Simulation summary

CoAl2, (001) film, about 8 Å thick, with Ti for the outermost Al by DFT (PBEsol) => work function 3.84 eV
(100)-oriented RuCuAl₄ surface (space group I422), d_slab = 8.9 Å by DFT (PBE) => work function 4.40 eV
In₂Al₂Se₃Te₃, Cl incorporated on the Te sublattice (ClTe) (next to 1 Al and 2 In) in a sheet, 1 out of 6 by DFT (PBE) => work function 4.79 eV
(010)-oriented PtNiSi₂ surface (space group Pmc2₁), d_slab = 17.6 Å by optB88-vdW => work function 4.69 eV
(11-20)-oriented AgInSSe surface (space group R3m), d_slab = 5.8 Å by DFT-LDA => work function 4.92 eV
HfVSe₄ (space group P2/m), two-dimensional structure, 1 ML by r2SCAN+rVV10 => work function 5.68 eV
Fe₂AsI, two-dimensional structure by DFT (PBEsol) (remark: doubtful) => work function 5.23 eV
RhNiAl2 (space group P4/mmm), (110) surface, 8.3 Å film by DFT (PBEsol) => work function 4.83 eV
(10-10)-oriented BaCu surface (space group P6₃/mmc), d_slab = 11.7 Å by DFT (PBE) => work function 2.64 eV [observed: BaCu (P63/mmc): work function = 2.5 eV]
In (space group I4/mmm), (100) surface, 7.7 Å film by r2SCAN meta-GGA => work function 4.00 eV [observed: In (tetragonal, In type, I4/mmm): work function = 4.08 eV]
rock-salt SnSe (space group Fm-3m), (110) surface, 10.5 Å film by r2SCAN meta-GGA (remark: doubtful) => work function 4.18 eV [observed: SnSe (Pnma): work function = 3.9 eV]
(001)-oriented Ti₂Ag surface (space group I4/mmm), d_slab = 12.1 Å by DFT (PBE) => work function 3.90 eV
(100)-oriented ZnTeO₄ surface (space group Pnma), d_slab = 14.6 Å by r2SCAN meta-GGA => work function 6.19 eV
HfZrS₂Te₂ (space group Pm), two-dimensional structure, 1 ML by PBE+D3(BJ) (remark: doubtful) => work function 4.76 eV
(11-20)-oriented InBi surface (space group P6₃/mmc), d_slab = 8.7 Å by r2SCAN meta-GGA => work function 4.60 eV
(10-10)-oriented C14 ZrAl₂ surface, d_slab = 9.2 Å by DFT (PBE) => work function 3.77 eV
(001)-oriented C11b NbSi₂ surface, d_slab = 16.3 Å by r2SCAN meta-GGA => work function 4.20 eV [observed: NbSi2 (P6222): work function = 4.19 eV (298 K)]
(010)-oriented VWGe₂Si₂ surface (space group Cmmm), d_slab = 8.0 Å by DFT (PBE) => work function 4.48 eV
(11-20)-oriented Si₂CGe surface (space group R3m), d_slab = 8.4 Å by DFT-LDA => work function 4.55 eV
VTaC2 (space group P4/mmm), (110) surface, 8.6 Å film by WC => work function 3.86 eV
(110)-oriented B2 CoTi surface, d_slab = 6.3 Å by DFT (PBE) => work function 4.17 eV
(100)-oriented Ti₂GeSi₃ surface (space group C2), d_slab = 8.5 Å by r2SCAN meta-GGA => work function 4.24 eV
(0001)-oriented LiFe₆Ge₄ surface (space group R-3m), d_slab = 19.1 Å by r2SCAN+rVV10 (remark: doubtful) => work function 4.98 eV
(110)-oriented NiCoAl surface (space group F-43m), d_slab = 9.7 Å by DFT (PBE) => work function 4.56 eV
TiRe, (010)-oriented slab, approx. thickness: 9 Å, orientation: {110} (parent cubic basis), substitution: Hf for outermost Ti by RPBE => work function 3.77 eV
Pb (space group Fm-3m), (001) surface, 14.8 Å film by DFT (PBEsol) => work function 3.87 eV [observed: Pb (Fm-3m): work function = 4.04 eV (approximate, photoelectric threshold)]
(100)-oriented PtPdGeSi surface (space group Pmn2₁), d_slab = 7.2 Å by WC => work function 4.66 eV
AgF₂ (space group P2₁/c), two-dimensional structure, 2-layer by DFT-LDA => work function 7.53 eV
(001)-oriented C49 TiSi₂ surface (space group Cmcm), d_slab = 5.4 Å by DFT-LDA => work function 4.70 eV [observed: TiSi2 (Fddd): work function = 4 eV (approximate mid-value of reported values)]
MoSeTe (space group R3m), two-dimensional structure, 4-layer by DFT-LDA (remark: doubtful) => work function 5.38 eV
CrMnB8 (space group C2/m), (100) surface, 10.8 Å film by DFT (PBEsol) => work function 5.57 eV
(110)-oriented RuIrZnSn surface (space group P4mm), d_slab = 8.8 Å by DFT (PBEsol) => work function 4.80 eV